Simulation summary

## tetragonal TiNbO<sub>4</sub> (space group I-4m2, No. 119), +0.75% axial strain in the [100] direction
PBE results
electronic density of states near the Fermi level (within about 0.2 eV): 0.580 states/eV per atom
near-E<sub>F</sub> spin polarization: 70.33 %
maximum local spin moment: 0.352 Bohr magnetons
strain-induced change in total energy: 0.227 meV per atom
σ (uniaxial, tension positive): 0.840 GPa

## tetragonal Fe<sub>3</sub>CoNi<sub>2</sub> (space group P4/mmm, No. 123)
SevenNet-0 (machine-learned potential) results
isotropic shear modulus μ (Hill approximation): 51.26 GPa
E<sub>Hill</sub>: 137.2 GPa
elastic modulus C<sub>11</sub>: 238.4 GPa
elastic modulus C<sub>12</sub>: 63.98 GPa
elastic modulus C<sub>13</sub>: 119.7 GPa
elastic modulus C<sub>33</sub>: 187.6 GPa

## rhombohedral Ag<sub>3</sub>BS<sub>3</sub> (space group R-3c, No. 167)
PBE results
E<sub>f</sub>: -0.16 eV per atom

## TaGeSi (space group I4mm), +1% uniaxial strain along [110]
PBE results
average transverse strain: -0.108 %

## hexagonal SnZnTe<sub>2</sub> (space group P-6m2, No. 187)
r²SCAN+rVV10 results
E<sub>f</sub>: -0.17 eV per atom

## zinkosite (ZnSO<sub>4</sub>), -0.8% axial strain in the [010] direction
PBEsol results
b: 6.624 angstrom
avg. NN distance r<sub>NN</sub>: 1.567 angstrom
shortest S–X distance (X in the first shell): 1.473 angstrom
d<sub>max</sub> from S to its first coordination shell: 1.517 angstrom
experiment: ZnSO4 (Pnma): a = 8.604, b = 6.746, c = 4.774 Å (crystal structure refinement, on the paper's own axes)

## TaMoS<sub>4</sub>, isolated sheet, lattice parameters set to TaMoSe<sub>4</sub> values
PBEsol results
electronic density of states near the Fermi level (within about 0.2 eV): 0.382 states/eV per atom

## rhombohedral ScGaN<sub>2</sub> (space group R-3m, No. 166)
PBE results
E<sub>f</sub>: -0.92 eV per atom